Computed values

| Formula | Space group | Functional | Remark | Bulk over shear modulus | Longitudinal sound speed [km/s] | Transverse sound speed [km/s] | Mean sound speed [km/s] | Debye temperature [K] | Minimum lattice thermal conductivity [W/(m K)] | measured |
|---|---|---|---|---|---|---|---|---|---|---|
| tetragonal Pd$_{2}$Zn | #139 | r2SCAN meta-GGA | metallic, and in good metals electrons carry most of the heat | 2.95 | 4.73 | 2.29 | 2.57 | 316 | 0.88 | - |
| RbY(SeO3)2 | Pnma | r2SCAN meta-GGA | - | 1.73 | 3.55 | 2.03 | 2.25 | 258 | 0.63 | - |
| orthorhombic MnCuAs | #62 | r2SCAN meta-GGA | - | 2.58 | 4.50 | 2.27 | 2.55 | 306 | 0.82 | Debye temperature = 274 K (orthorhombic TiNiSi-type, single crystal, calorimetric, low-temperature heat capacity fit) |
| SrNi2S4 | P21/m | r2SCAN meta-GGA | - | 2.16 | 4.86 | 2.60 | 2.90 | 323 | 0.78 | - |